First-principles data

Compound  Symmetry  Method  Index of refraction calculated with HSE06  Optical birefringence from the HSE06 hybrid functional  experiment
La2Sr2O5  Cmce  HSE06, on the structure from r2SCAN, of the electrons alone, at long wavelengths  2.000  0.059  -
GeVO4  I41md  HSE06, on the structure from r2SCAN+U, of the electrons alone, at long wavelengths  2.354  0.041  -
ecandrewsite (zinc metatitanate)  -  HSE06, on the structure from r2SCANh, of the electrons alone, at long wavelengths  2.179  0.194  -
VTiLiO4  P43  HSE06, on the structure from r2SCAN+U, of the electrons alone, at long wavelengths  2.126  0.028  -
perovskite samarium scandate  -  HSE06, on the structure from r2SCAN, of the electrons alone, at long wavelengths  2.046  0.050  SmScO3 (Pnma): refractive index 2.07 (film, ellipsometry at 400 nm)
W2BaO6  C2/m  HSE06, on the structure from r2SCANh, of the electrons alone, at long wavelengths  2.075  0.565  -
HgFe2As2O10H2  P21/c  HSE06, on the structure from r2SCAN+U, of the electrons alone, at long wavelengths  1.942  0.059  -
CsK2Sc(PO4)2  P-3m1  HSE06, on the structure from r2SCAN, of the electrons alone, at long wavelengths  1.654  0.030  -
CdSr2O2Cl2  C2/m  HSE06, on the structure from HSEsol, of the electrons alone, at long wavelengths  1.786  0.024  -
Mn6Li5O12  P1  HSE06, on the structure from r2SCAN+U, of the electrons alone, at long wavelengths  2.108  0.589  -
FeTiO3 (iron(II) titanate)  P-1  HSE06, on the structure from r2SCAN+U, of the electrons alone, at long wavelengths  2.296  0.171  FeTiO3 (ilmenite, R-3): refractive index 2.7 (at 589 nm, in the basal plane)
Ti3SnO8  P2  HSE06, on the structure from r2SCANh, of the electrons alone, at long wavelengths  2.300  0.136  -
CuYBaS3  Cmcm  HSE06, on the structure from r2SCANh, of the electrons alone, at long wavelengths  2.371  0.132  -
V2MgO5  Cmcm  HSE06, on the structure from r2SCAN+U, of the electrons alone, at long wavelengths  1.844  0.061  -
GaBa3N3  P63/m  HSE06, on the structure from r2SCAN, of the electrons alone, at long wavelengths  2.415  0.390  -
ferropseudobrookite (iron dititanate)  -  HSE06, on the structure from r2SCAN+U, of the electrons alone, at long wavelengths  2.250  0.100  -